We ran DFT (PBE) on the lanthanum bismuth aluminum oxide LaBiAl2O6 (R32) (at 8 GPa) and found that its volume is 10.7 Å³ per atom.
When Cu2ZnSiO4 (P-3m1) is calculated with DFT (PBE), the volume is 11.1 Å³ per atom.
When As1 Ga1 In1 P1 (Pmm2) (-0.5% biaxial strain in the (100) plane) is calculated with PBE+D3(BJ), the volume is 24.4 Å³ per atom.
We ran DFT (PBE) on the cesium selenide Cs2Se (P6_3/mmc) and found that its volume is 43.8 Å³ per atom.
We ran DFT (PBE) on Cl2 H4 Mn1 O2 (C2/m) and found that its volume is 14.3 Å³ per atom. When it is measured, the volume is 13.22 Å³/atom (diffraction).
When ordered Sn0.25Ge0.75 (Cm) is calculated with DFT (PBE), the volume is 27.2 Å³ per atom.
When the sodium beryllium germanide NaBe2Ge2 (P4/nmm) is calculated with DFT (r2SCAN), the volume is 15.3 Å³ per atom.
When TiCo2Al (P4/mmm) (-1% biaxial strain in the (001) plane) is calculated with DFT (PBE), the volume is 12.4 Å³ per atom.
We ran DFT (PBE) on Al3 As2 In1 N2 (P3m1) (P3m1 order with 28% unlike pairs) and found that its volume is 17.7 Å³ per atom.
When O1-LiTiS2 is calculated with PET-OMat-S (machine-learned potential), the volume is 15.9 Å³ per atom. In experiments on LiTiS2 (P-3m1), the volume is 16.03 Å³/atom (diffraction).
We ran PET-MAD-S 1.6 (machine-learned potential) on ordered Cu3Sn0.5Ge0.5 (Pmm2) (+0.8% uniaxial strain along [010]) and found that its volume is 13.2 Å³ per atom.
We ran DFT (PBE) on S1 Se1 Te1 Zn3 (P3m1) and found that its volume is 24.3 Å³ per atom.
We ran DFT (PBE) on Ca1 O6 Sr1 Ti1 Zr1 (I-4) and found that its volume is 12.8 Å³ per atom.
We ran rigid-ion Morse (force field) on rutile-type ZrO2 (-1% biaxial strain in the (001) plane) and found that its volume is 12.6 Å³ per atom. When unstrained ZrO2 (P21/c) is measured, the volume is 11.70 Å³/atom (diffraction).
We ran SevenNet-0 (machine-learned potential) on the potassium lanthanum titanium oxide KLaTi2O6 (Pmm2) and found that its volume is 12.4 Å³ per atom.
We ran Tersoff (force field) on ordered Ge0.9Si0.1 (R3m) (+2% uniaxial strain along [11-20]) and found that its volume is 22.6 Å³ per atom.